Calculated properties

iron nickel germanide Fe3Ni3Ge2 in R3m | r2SCAN | elastic shear modulus: 53 GPa | modulus of elasticity: 145 GPa
francium yttrium bromide Fr2YBr5 in P4/mmm | r2SCAN+rVV10 | calculated density: 4.52 g/cm^3 | E_hull (compound itself excluded from the hull): 40 meV per atom
La2O2I in P4/nmm | r2SCAN+rVV10 | net magnetization: 0.00 μB per atom
barium lutetium tantalum oxide Ba2LuTaO6 in Fm-3m | r2SCAN | calculated density: 8.19 g/cm^3 | E_hull (compound itself excluded from the hull): -100 meV per atom | cohesive energy: 6.83 eV/atom
lithium calcium manganese nitride Li3CaMnN3 in R-3 | r2SCAN | E_f: -0.81 eV/atom
NaInTe2 in I-42d, start: r²SCAN | G₀W₀@r2SCAN | lowest direct QP gap from one-shot GW starting from r2SCAN: 2.57 eV | G₀W₀/r²SCAN gap difference Eg(direct) − Eg(fundamental): 0.00 eV
CaCuAs in P63/mmc | r2SCAN | average volume per atom: 19.8 Å^3/atom
potassium arsenide K3As in P63/mmc | evGW0 from r2SCAN | minimum vertical QP gap in eigenvalue-only self-consistent GW with fixed W (evGW0): 1.11 eV
AcUC2H in Imma | PBE | calculated density: 9.93 g/cm^3 | E_hull (compound itself excluded from the hull): 220 meV per atom | cohesive energy: 5.62 eV/atom | DOS at the Fermi level: 0.30 per eV per atom
lithium scandium iron phosphide LiScFe2P2 in Pmn21 | r2SCAN | calculated E_gap: 0.00 eV
ZnPt3O6 in Cmmm | r2SCAN | calculated density: 11.06 g/cm^3 | E_hull (compound itself excluded from the hull): -37 meV per atom | cohesive energy: 4.41 eV/atom
Lu2OsIr in Fm-3m, no spin | PBE | E_f: -0.52 eV/atom
silver chromium vanadium sulfide AgCr3V2S8 in Cm | r2SCAN | E_f: -0.98 eV/atom
NbS2Br2 in C2/m | r2SCAN+rVV10 | exfoliation energy (E_exf): 14.4 meV Å⁻²
PbS2C2N2 in C2/c | r2SCAN+rVV10 | calculated density: 4.19 g/cm^3 | E_hull (compound itself excluded from the hull): 250 meV per atom | cohesive energy: 4.85 eV/atom [measured: density = 3.82 g/cm³ (monoclinic)]
Pd2IBrCl2 in Pc | r2SCAN | calculated density: 5.00 g/cm^3 | E_hull (compound itself excluded from the hull): 25 meV per atom | cohesive energy: 2.72 eV/atom
TiMoBr6 in F222 | r2SCAN+rVV10 | average volume per atom: 27.9 Å^3/atom
Hg3O2Cl2 in P21/c | r2SCAN+rVV10 | average volume per atom: 19.4 Å^3/atom [measured: volume = 19.73 Å³/atom (diffraction)]
SrI2O6 in R-3 | HSE06+D3 | calculated E_gap: 5.41 eV
calcium manganese nitride CaMnN in P42/mmc | r2SCAN | average volume per atom: 16.1 Å^3/atom
FeNbSb half-Heusler | PBE | net magnetization: 0.00 μB per atom
lithium cobalt chloride Li2CoCl4 in Imma | r2SCAN+rVV10 | calculated E_gap: 1.56 eV
LaBeSiSb in P4/nmm | r2SCAN+rVV10 | average volume per atom: 21.8 Å^3/atom
SnAs2Te4 in R3m | r2SCAN+rVV10 | average volume per atom: 29.3 Å^3/atom
bismuth rhodium bromide BiRhBr in P21/c | r2SCAN+rVV10 | calculated density: 9.25 g/cm^3 | E_hull (compound itself excluded from the hull): 261 meV per atom | cohesive energy: 3.47 eV/atom | DOS at the Fermi level: 0.23 per eV per atom
CuPS in Pnma | HSEsol | calculated E_gap: 0.46 eV
potassium thallium molybdenum fluoride KTl2MoF6 in Fm-3m | PBE | maximum on-site magnetic moment: 1.68 μ_B | volume magnetization μ0M: 0.00 T | energy change from FM to the most stable non-FM ordering: 0.0 meV per magnetic atom
K2AlF5 in P4/mmm | HSE06 | calculated E_gap: 8.66 eV
intermetallic Ba3Ag2AuBi3 in Cmcm, nonmagnetic calculation | r2SCAN | calculated E_gap: 0.00 eV
A15 Nb3Ge in Pm-3n | r2SCAN (remark: the magnetic order is undecided) | maximum on-site magnetic moment: 0.09 μ_B | volume magnetization μ0M: 0.09 T | magnitude of the spin polarisation of the Fermi-level density of states: 9 % | energy change from FM to the most stable non-FM ordering: 1 meV per magnetic atom
sodium zirconium sulfide NaZrS2 in P63/mmc | r2SCAN | average volume per atom: 20.0 Å^3/atom
lanthanum tin selenide La2SnSe3 in P-4m2 | HSEsol | calculated minimum vertical gap between the valence and conduction bands: 0.48 eV | calculated density: 6.69 g/cm^3 | E_hull (compound itself excluded from the hull): 102 meV per atom